Simulation summary

[optB88-vdW] Ga4InP5 (Cm), (010)-oriented surface, d_slab = 5.8 Å: EA = 5.0 eV
[DFT-PBEsol] NaCl-type sodium bromide, (001)-oriented surface, d_slab = 8.9 Å: EA = 2.1 eV; vs experiment: NaBr (Fm-3m): electron affinity 0.4 eV (experimental parameter quoted from the review by Poole et al.)
[PBE+D3] CGeSiSn (P3m1), (11-20)-oriented surface, d_slab = 3.7 Å: EA = 3.9 eV
[DFT-PBE] HfSSe (P3m1), free-standing 2D crystal, 2-layer (remark: doubtful): EA = 5.3 eV
[rev-vdW-DF2] o-silicon phosphide, free-standing 2D crystal, number of layers: 1: EA = 4.1 eV
[revPBE] zinc-blende InSb (F-43m), (110) surface, 11.7 Å film: EA = 3.8 eV; vs experiment: electron affinity 4.59 eV (single crystal, (110) face, photoelectric threshold minus gap)
[DFT-PBE] Sb4Se3Te3 (C2/m), (010) surface, 8.3 Å film: EA = 4.0 eV
[HSE06@PBE] antifluorite sodium selenide, (110)-oriented surface, d_slab = 4.8 Å: EA = 2.1 eV